First-principles data

| crystal | symmetry | system | theory | remark | result | experiment |
|---|---|---|---|---|---|---|
| Rb$_3$Mn$_5$O$_{12}$ | P$\bar{1}$ | - | r2SCAN | - | density 4.32 g/cm³; atomization energy per atom 4.57 eV/atom; DOS(E$_F$) 0.07 per eV per atom | - |
| K$_2$ScCrO$_4$ | P2/m | - | r2SCAN+U | - | formation energy per atom -2.60 eV/atom | - |
| Li₂UPd₂ | I4/mmm, #139 | - | r2SCAN | - | density 8.90 g/cm³; energy relative to competing phases 72 meV/atom; atomization energy per atom 3.70 eV/atom; DOS(E$_F$) 0.65 per eV per atom | - |
| U2Pt2In | P4/mbm | no spin | r2SCAN | - | formation energy per atom -0.49 eV/atom | - |
| LiCr2F6 | C2/c | - | r2SCAN | - | volume per atom 11.0 Å3/atom | - |
| CuTe$_2$F | P2$_1$ | - | r2SCAN+rVV10 | - | volume per atom 23.1 Å3/atom | - |
| rutile NiF$_2$ | - | - | PBE | - | largest atomic magnetic moment 1.61 μB; saturation magnetization 0.00 T; ferromagnetic stabilization energy relative to the lowest competing magnetic order -59 meV per magnetic atom | ordered moment = 2 μB (tetragonal, for Ni, 23 K) |
| Mn$_2$VO$_4$ | P$\bar{1}$ | - | r2SCAN | - | density 4.88 g/cm³; atomization energy per atom 5.49 eV/atom | - |
| Rb$_2$SiF$_6$ | P$\bar{3}$m1 | - | HSE06 | - | volume per atom 15.8 Å3/atom | - |
| Mn2Pt5Zn | P4mm | - | r2SCAN | - | ferromagnetic stabilization energy relative to the lowest competing magnetic order -203 meV per magnetic atom | - |
| K$_4$Cr$_5$O$_{10}$ | R$\bar{3}$m | - | r2SCAN | the magnetic order is undecided | magnetic moment per atom 0.11 Bohr magnetons per atom | - |
| Mo$_5$B$_2$P | I4/mcm | - | PBE | - | volume per atom 12.5 Å3/atom | - |
| MgInPTe | Pmn2$_1$ | - | HSEsol | - | volume per atom 28.6 Å3/atom | - |
| Mn$_3$Ni$_2$PtSb$_3$ | P3m1 | - | r2SCAN | - | density 8.62 g/cm³; energy relative to competing phases 10 meV/atom; atomization energy per atom 4.04 eV/atom; DOS(E$_F$) 0.29 per eV per atom | - |
| MnTiO3 | R3c | start: HSE06 | spin-polarised G₀W₀@HSE06 (with PBE+U's spin-orbit coupling added) | - | HSE06+G0W0 band gap with spin-orbit coupling 3.98 eV; splitting between majority- and minority-spin CBMs (HSE06-based G0W0, SOC included) 0.00 eV; offset of the lowest unoccupied d level above the conduction band edge from HSE06-based G₀W₀ including spin-orbit coupling 0.00 eV | - |
| Y$_2$Os$_3$Ir | P6$_3$/mmc | - | PBE | - | formation energy per atom -0.44 eV/atom | - |
| YIrI | P$\bar{3}$m1 | - | r2SCAN+rVV10 | - | density 7.73 g/cm³; atomization energy per atom 5.66 eV/atom; DOS(E$_F$) 0.355 per eV per atom | - |
| SnIF | Pnma | - | r2SCAN+rVV10 | - | formation energy per atom -1.44 eV/atom | - |
| TaOI$_2$ | C2/m | - | r2SCAN+D4 | - | volume per atom 27.4 Å3/atom | volume = 26.61 Å³/atom (293 K, diffraction) |
| Si4ONH13 | P1 | - | r2SCAN+D4 | - | magnetic moment per atom 0.00 Bohr magnetons per atom | - |
| AgPdF$_6$ | P$\bar{1}$ | - | r2SCAN | - | density 5.13 g/cm³; energy relative to competing phases -55 meV/atom; atomization energy per atom 2.95 eV/atom | - |
| LiScPtSn | F-43m | - | r2SCAN | - | formation energy per atom -1.00 eV/atom | - |
| KMnVO4 | P21/c | - | r2SCAN+U | - | largest atomic magnetic moment 3.97 μB; saturation magnetization 0.00 T; ferromagnetic stabilization energy relative to the lowest competing magnetic order -10 meV per magnetic atom | - |
| K2Fe(CO3)2 | C2/m | - | r2SCAN+U | - | formation energy per atom -1.82 eV/atom | - |